Computed values

At the r2SCAN level, rock-salt YSe [No. 225] shows an atomic volume of 23.9 Å³/atom. When it is measured, the volume is 23.76 Å³/atom (diffraction).